Computed values

compound & symmetry & case & method & remark & computed bandgap energy [eV] & lab value \\
\hline
In3GaSbAs3 & Pm, No. 6 & under biaxial strain of -1.5% in the (001) plane & HSE03 & doubtful: the step to a band edge, which was taken from another method's bands, may not hold here & 0.0 & - \\
zinc-blende CdS & F-43m & -1.5% biaxial strain in the (110) plane, other dimensions held & GW (G0W0@PBE) & - & 2.0 & unstrained CdS (zincblende, F-43m): band gap 2.31 eV \\
Ga2TeSe & P3m1, No. 156 & under biaxial strain of -0.8% in the (0001) plane & vdW-DF-cx & - & 0.6 & GaTe0.5Se0.5 (alloy, monoclinic, C2/m): band gap 1.8 eV (nanostructure, photoluminescence) \\
InGaN2 & P3m1, No. 156 & 38% unlike-species pairs, P3m1 ordering & LDA & - & 0.3 & In0.5Ga0.5N (alloy, wurtzite, P63mc): band gap 1.75 eV (film, 295 K, optical absorption) \\
PbI2 & - & nanosheet & HSE06 & - & 3.3 & - \\
W3MoO12 & I4mm, No. 107 & under biaxial strain of +1% in the (001) plane & HSE06@PBE & - & 2.0 & - \\
CoNi4Si10 & I4/mmm & -1% uniaxial strain along [100] & PBEsol & - & 0.0 & - \\
PbHf3O4H6 & Fm-3m, No. 225 & under 12 GPa pressure & PBE & - & 1.5 & - \\
GeSi2 & C2/m, No. 12 & - & PW91 & - & 0.6 & - \\
RbNbO3 & Pm-3m & - & GW (G0W0@PBE) & - & 2.1 & - \\
AlTaO4 & Cm, No. 8 & 50% unlike-species pairs, Cm ordering & PBE & - & 3.6 & - \\
tetragonal PbTiO3 & P4mm, No. 99 & under biaxial strain of +2% in the (110) plane & PBE & doubtful: it relaxed to a cell whose proportions differ from the given one's by over 8% & 1.9 & - \\
SnSi7C8 & Pm & +0.75% biaxial strain in the (001) plane & HSE06@PBE & - & 2.5 & - \\
SnPbSSe & - & nanosheet & PBE & - & 0.9 & - \\
Mg2PBr & R3m, No. 160 & - & GW (G0W0@PBE) & - & 1.4 & - \\
LaScSi2O7 & C2 & - & PBE0 & - & 7.3 & - \\